Calculated properties

1. Hf2Si (I4/mcm), -3% uniaxial strain along [100]: DFT-PBEsol volume 18 Å³/atom
2. Sc-Hf-Au compound ScHfAu4 (C2/m): DFT-r2SCAN energy of formation -0.8 eV/atom
3. Hg2Cd3Se5 (mercury cadmium selenide) (R3m): DFT-HSE06 calculated smallest direct gap 0.665 eV
4. NaCl-type NpTe: OFR2 net moment 2.2 μB/atom
5. Ge3Sn (Fm-3m): DFT-PBEsol density of states within about 0.2 eV of the Fermi level 0.590 states/eV per atom
6. MgZn6S7 (magnesium zinc sulfide) (R3m): DFT-r2SCAN energy of formation -1.1 eV/atom
7. In5P2As2Sb (C2): DFT-HSE06 calculated smallest direct gap 0.659 eV
8. HfPtSSe3 (Pm): LAK calculated smallest direct gap 1.009 eV
9. BeCaO2 (beryllium calcium oxide) (I-42d), +1.5% equibiaxial strain in (001), other strain components zero: DD-PBE0 calculated smallest direct gap 7.316 eV, median energy of the optical transitions 12.24 eV
10. Fr2NiH4 (francium nickel hydride) (I4/mmm), at 4.5 GPa: DFT (LDA) mean electron mass 0.41 m_e
11. Mn-Co-Ni compound Mn3CoNi4 (P4/mmm), (001) in-plane biaxial strain of +3%: DFT-PBEsol strain normal to the (001) plane -2.720 %
12. Os-Pt-Ni compound OsPt6Ni (P4/mmm): DFT (LDA) net moment 0.0 μB/atom
13. Sr2HfIrO6 (strontium hafnium iridium oxide) (C2/m): BEEF-vdW (remark: doubtful: it includes the strain energy of another functional's geometry) energy of formation -2.6 eV/atom
14. Pb6Zn4Se4TeS5 (Pm): PET-MAD-S 1.6 (machine-learned potential) shear modulus (Hill average) 20.15 GPa, Young's modulus (Hill average) 52.45 GPa, Poisson's ratio (Hill average) 0.301, longitudinal speed of sound in a polycrystal 3.269 km/s, transverse speed of sound in a polycrystal 1.744 km/s, elastic Debye temperature 194.7 K
15. Hf3ZnO (Cmcm): DFT-PBEsol lowest optical phonon at the zone centre (negative if imaginary) 78.01 cm⁻¹
16. Hg2ZnSeTe2 (P3m1), at 2 GPa: DFT-PBEsol volume 29 Å³/atom
17. Au-Sn compound AuSn (Cmmm): DFT (LDA) calculated band gap 0.0 eV; vs expt.: AuSn (B8_1, P63/mmc): band gap = 0 eV (a metal, no gap)
18. Nb-Sn compound NbSn4 (I-42m): DFT-PBEsol energy of formation 0.0 eV/atom
19. CuScS2 (P-4m2): PET-OMat-S (machine-learned potential) volume 21 Å³/atom; vs expt.: CuScS2 (P3m1): volume = 18.40 Å³/atom (diffraction)
20. Sr-Co-In compound SrCoIn (Pnma): DFT-HSE06 energy of formation 0.3 eV/atom
21. V2MoC2 (vanadium molybdenum carbide) (Cmc2_1): DFT-PBEsol energy of formation -0.4 eV/atom
22. Ba2PbTe3 (barium lead telluride) (P-3m1), (0001) in-plane biaxial strain of -2%: HLE16 calculated band gap 2.6 eV
23. C10H4N2S2 (P-1), at 2 GPa: HSE06+D3(BJ) calculated band gap 2.2 eV
24. SrFeRuO6 (strontium iron ruthenium oxide) (P312): DFT-r2SCAN largest spin moment on one atom 2.547 μB